Simulation summary

- ScZr$_{2}$C$_{3}$ in No. 12: r2SCAN density 5.29 g cm⁻³, E$_{compound}$ − E$_{competing}$ phases 190 meV/atom, E$_{coh}$ per atom 7.05 eV/atom, electronic density of states at the Fermi level N(E$_{F}$) 0.35 per eV per atom
- yttrium platinum borocarbide (YPt$_{2}$B$_{2}$C) in No. 139: r2SCAN theoretical electronic band gap 0.00 eV [lab value: band gap 0 eV (LuNi2B2C type, a metal, no gap)]
- Ir2Sb3 in P63/mmc, (11-20) surface: PBEsol γ$_{surf}$ 0.81 J/m^2
- Tl$_{2}$Zn$_{3}$Se$_{4}$ in No. 26: r2SCAN density 6.74 g cm⁻³, E$_{compound}$ − E$_{competing}$ phases 84 meV/atom, E$_{coh}$ per atom 2.71 eV/atom
- GeB$_{2}$As$_{4}$O$_{11}$(11$\bar{1}$) surface in No. 5: r2SCAN γ$_{surf}$ 0.55 J/m^2
- NbMo₂TcGa₃Al₁₇ in P312: r2SCAN density 4.77 g cm⁻³, E$_{compound}$ − E$_{competing}$ phases 50 meV/atom, E$_{coh}$ per atom 4.14 eV/atom, electronic density of states at the Fermi level N(E$_{F}$) 0.17 per eV per atom
- Li$_{6}$C$_{3}$Br$_{2}$ in No. 14: HSE06 magnetic moment per atom 0.00 μB per atom
- MgZnTe2 in P-4m2, temperature: 300: r²SCAN+rVV10 highest principal lattice thermal conductivity (LTC) at 300 K from an r2SCAN phonon BTE calculation 12.30 W/m-K, Tr(κ$_{L}$)/3 of the isotopically pure material at 300 K (BTE, r2SCAN functional) 12.15 W/m-K, 4-phonon to total scattering rate ratio for heat-carrying modes (phonon BTE, r2SCAN, 300 K) 20.0 %, cutoff MFP giving half of the total lattice thermal conductivity at 300 K by the BTE with the r2SCAN meta-GGA 217.7 nm, r2SCAN phonon thermal conductivity in the a direction at 300 K from Boltzmann transport theory 12.30 W/m-K, phonon thermal conductivity along b at 300 K from r²SCAN Boltzmann transport calculations 12.30 W/m-K
- Rb$_{3}$Zn$_{7}$TlSn$_{6}$Sb$_{10}$ in No. 161: HSE06 magnetic moment per atom 0.00 μB per atom
- Cu(CO)(PF₆) in P2₁3, (110) surface plane: r²SCAN+U+rVV10 ionization energy 7.91 eV
- MoO3 in C2: rev-vdW-DF2 density 4.37 g cm⁻³ [lab value: MoO3 (rhombic, Pnma): density 4.7 g/cm³]
- GaAlN$_{2}$ in No. 31, wavelength: 248, thickness: 2000, diameter: 50, bias: 3, gap: HSE06, bands: semilocal: a photodiode's simulation (drift-diffusion, with HSE06's gap and AMSET on r²SCAN's bands) photodiode cut-off frequency 23.33 GHz, quantum efficiency η at λ = 248 nm 100 %, bandwidth-efficiency product 23.33 GHz, photocurrent density at saturation 1617.4 A/cm²
- Ca$_{2}$H$_{2}$O in No. 164: HSE06 atomic volume 13.1 Å^3/atom
- ScTe$_{3}$ in No. 63: r²SCAN+rVV10 net transport spin polarization along the majority-spin direction 0.00 %, root mean square Fermi velocity 13.71 10⁵ m/s, smallest principal plasma frequency 0.58 eV, ρλ figure of merit 19.5 10⁻¹⁶ Ω m², ρ × λ (best axis) 12.4 10⁻¹⁶ Ω m², a-axis plasma frequency 7.23 eV
- Mg$_{4}$Ni$_{6}$Ge$_{2}$AsO$_{16}$ in No. 160: r2SCAN density 5.33 g cm⁻³, E$_{compound}$ − E$_{competing}$ phases 59 meV/atom, E$_{coh}$ per atom 4.95 eV/atom, electronic density of states at the Fermi level N(E$_{F}$) 0.31 per eV per atom
- α-diantimony tetroxide: r2SCAN formation energy from the elements -1.50 eV/atom [lab value: formation enthalpy -214 kcal/mol for Sb2O4 (orthorhombic, 298 K)]
- CaSiN2 in Pna21: r2SCAN atomic volume 12.4 Å^3/atom [lab value: CaSiN2 (Pbca): volume 12.11 Å³/atom (150 K, diffraction)]
- VReN$_{4}$H$_{4}$ in No. 51: MPB, on r²SCAN+rVV10 with the gap of HSE06 minimum waveguide pitch (two guides, λ = 1550 nm) 1055 nm
- yttrium pyrogermanate (Y$_{2}$Ge$_{2}$O$_{7}$) in No. 12: r2SCAN formation energy from the elements -2.83 eV/atom
- Cu2HgSiS4 in I-42m, temperature: 600, bands: hse06, doping: 21: Boltzmann transport at a constant relaxation time (r²SCAN's bands fitted to HSE06's, with spin-orbit coupling) n-type PF_max (600 K, τ = 10 fs) 5.4 μW/(cm K²), n-type PF_max (best axis, 600 K, τ = 10 fs) 6.7 μW/(cm K²), ratio of the maximum n-type power factor along the best axis to the worst-axis power factor at the same carrier concentration and 600 K 2.3, thermoelectric power for 10²¹ holes/cm³ at 600 K assuming a constant relaxation time 181 μV K⁻¹, conductivity effective mass m*$_{c}$ at 600 K for a hole concentration of 10²¹ cm⁻³ 1.25 m₀, p-type Fermi surface complexity factor N$_{v}$*K* (10²¹ cm⁻³, 600 K) 5.8
- In3S4 in Fd-3m, (111) surface: r²SCAN+rVV10 γ$_{surf}$ 0.16 J/m^2
- W4Al3B4 in Immm: r²SCAN+rVV10, quasi-harmonic to first order direction-averaged linear expansion coefficient α$_{L}$(300 K) computed with the r2SCAN functional 6.0 ppm/K, average linear thermal expansion coefficient from 300 to 1000 K calculated with r2SCAN 7.1 ppm/K, Grüneisen γ (300 K, r²SCAN) 1.62, r2SCAN thermal pressure coefficient at 300 K 4.56 MPa/K
- BaLaZrTiN$_{4}$ in No. 99: r²SCAN+rVV10 formation energy from the elements -1.60 eV/atom
- InTaF$_{6}$ in No. 148: HSE06 theoretical electronic band gap 4.55 eV
- perovskite sodium antimonate in No. 62: r2SCAN atomic volume 11.3 Å^3/atom [lab value: volume 11.21 Å³/atom (diffraction)]
- BiTiSe$_{2}$(01$\bar{1}$8) surface in No. 166: r²SCAN+rVV10 γ$_{surf}$ 0.49 J/m^2
- copper(II) oxide (CuO) in No. 15, gap: own, wavelength: 589, thickness: 30: r²SCAN+U theoretical absorption onset relative to the band gap 0.32 eV, theoretical Kane parameter E$_{p}$ for the transition across the lowest direct bandgap 0.00 eV, 589 nm refractive index 4.18, birefringence value (Δn) at λ = 589 nm 2.278 [lab value: CuO (tenorite, C2/c): refractive index 2.63 (at 589 nm), size of the birefringence 0.54 (single crystal)]
- PbSnS$_{2}$ in No. 26, temperature: 600, bands: hse06, carriers: electrons, doping: 19: AMSET without the carriers' screening of phonons (r²SCAN's bands fitted to HSE06's, with spin-orbit coupling) electron mobility at 600 K (AMSET) 61 cm²/(V s), AMSET electron mobility along the second-best axis at 600 K 67 cm²/(V s), relative contribution of polar optical phonons to electron scattering in the pure crystal at 600 K 98 %, electron POP scattering rate at 600 K (undoped crystal) 112.7 per ps, μ$_{e}$ (n = 10¹⁹ cm⁻³, 600 K, AMSET) 52 cm²/(V s), electron conductivity σ$_{n}$ at 600 K (10¹⁹ electrons/cm³, AMSET) 83 S/cm
- Rb$_{4}$Pd in No. 164: r²SCAN+rVV10 atomic volume 75.5 Å^3/atom
- InSnGeAs in No. 160, temperature: 300: Boltzmann equation in r²SCAN+rVV10 (remark: without scattering by electrons) direction-averaged lattice thermal conductivity κ$_{L}$ at 300 K from dispersion-corrected r2SCAN 24.1 W/m-K, lattice thermal conductivity along the least conductive direction at 300 K (BTE, r2SCAN) 23.98 W/m-K, κ$_{ph}$ anisotropy ratio (max/min, 300 K, r2SCAN-BTE) 1.02
- Be5Se4S in R3m: HSE06 theoretical min. direct gap 4.59 eV
- calcium-intercalated graphite (CaC$_{6}$): isotropic Eliashberg theory in r²SCAN isotropic Eliashberg T$_{c}$ 13.0 K [lab value: superconducting temperature 11.3 K (first stage)]